First-principles data

| formula | space group | method | remark | result | lab value |
|---|---|---|---|---|---|
| Sr₂YFe₃O₈ | P4/mmm, #123 | r²SCAN+U | - | net spin moment 0.00 μ_B/atom | - |
| CsSi₂O₃N | Imma, #74 | r²SCAN+rVV10 | - | compression modulus 88 GPa | - |
| Ba₂MnS₃ | C222₁, #20 | r²SCAN | - | crystallographic density D_x 4.23 g/cm3; formation energy with respect to competing phases 17 meV atom⁻¹; cohesion energy 4.70 eV/atom | - |
| BiCdO2I | P21/m | r²SCAN+rVV10 | - | volume 21.9 Å³/atom | - |
| Cs₂MgI₄ | I4/mmm, #139 | HSEsol | - | ΔE_f -1.49 eV/atom | - |
| Zr₅Sb₄ | P6₃/mcm, #193 | r²SCAN | - | net spin moment 0.00 μ_B/atom | - |
| WMnP | Pnma, #62 | r²SCAN | - | compression modulus 222 GPa | - |
| NaPS₃ | R3̄, #148 | r²SCAN, on the structure from HSE06 | - | ε_∞ (r2SCAN) 6.91 | - |
| BaGaPbH | P3m1 | HSE | - | computed energy band gap 0.00 eV | - |
| Cs₂CoMn₂S₄ | I4̄2d, #122 | r²SCAN | the magnetic order is undecided | highest magnetic moment on any atom 4.12 Bohr magnetons; saturation magnetic polarisation J_s 0.35 T; E(lowest non-FM order) − E(FM) -209 meV per magnetic atom | - |
| CsAgS | P2₁3, #198 | r²SCAN | - | volume 29.3 Å³/atom | - |
| LuYFe₃Co | R3̄m, #166 | r²SCAN | - | volume 15.9 Å³/atom | - |
| Na₃MoF₆ | P2₁/c, #14 | r²SCAN+U | the magnetic order is undecided | highest magnetic moment on any atom 1.74 Bohr magnetons; saturation magnetic polarisation J_s 0.27 T; E(lowest non-FM order) − E(FM) 0.0 meV per magnetic atom | - |
| PbGeS₃ | P2₁/c, #14 | r²SCAN | - | crystallographic density D_x 4.59 g/cm3; formation energy with respect to competing phases 15 meV atom⁻¹; cohesion energy 3.64 eV/atom | density = 5.05 g/cm³ (monoclinic) |
| Na₃NbSe₄ | Pmn2₁, #31 | GGA-PBE | - | crystallographic density D_x 3.38 g/cm3; cohesion energy 3.56 eV/atom | - |
| KAuSe2 | P4/mbm | HSE | - | computed energy band gap 1.52 eV | - |
| PbI₂ | Fd3̄m, #227 | GGA-PBE | - | volume 48.5 Å³/atom | PbI2 (R-3m): volume = 41.84 Å³/atom (diffraction) |
| CsSrMn₂Sb₄ | P4mm, #99 | r²SCAN | - | ΔE_f -0.58 eV/atom | - |
| BaAg₂TiS₄ | I4̄2m, #121 | r²SCAN | - | crystallographic density D_x 4.56 g/cm3; formation energy with respect to competing phases 10 meV atom⁻¹; cohesion energy 4.29 eV/atom | - |
| YPtGe | Imm2, #44 | r²SCAN | - | crystallographic density D_x 10.17 g/cm3; formation energy with respect to competing phases -86 meV atom⁻¹; cohesion energy 5.80 eV/atom; total density of states (TDOS) at E_F 0.31 per eV per atom | - |
| K₂P₄O₁₁ | P1, #1 | r²SCAN | - | crystallographic density D_x 2.34 g/cm3; cohesion energy 5.03 eV/atom | - |
| Li₃NiH₆ | R3̄m, #166 | r²SCAN | - | volume 7.9 Å³/atom | - |
| Y₂Mn₂GaGe₃ | I4̄m2, #119 | r²SCAN | - | computed energy band gap 0.00 eV | - |
| PdGa₂S₄ | I4/m, #87 | HSE | - | computed smallest direct gap 2.94 eV | - |
| Tl₃VO₄ | Imm2, #44 | G0W0 with the Bethe-Salpeter equation (from r²SCAN) | - | G0W0-BSE energy of the first direct exciton 3.51 eV; computed exciton binding energy E_b accounted for in the optical band gap 0.50 eV | - |
| BaZnSn2S6 | P1 | HSE | - | computed energy band gap 2.85 eV | - |
| HfTaSi | Fmmm, #69 | r²SCAN | - | ΔE_f -0.70 eV/atom | - |
| TaON | Pca2₁, #29 | HSE | - | net spin moment 0.00 μ_B/atom | - |
| Fe₃Si₂Te₆ | P3̄1c, #163 | r²SCAN | the magnetic order is undecided | net spin moment 0.36 μ_B/atom | - |
| CaCO₃ | P3₂21, #154 | r²SCAN | - | computed smallest direct gap 6.02 eV | - |
| FeRuIrGa | F4̄3m, #216 | r²SCAN | - | net spin moment 1.05 μ_B/atom | - |
| HfNiBC | Pm | r²SCAN | - | volume 10.9 Å³/atom | - |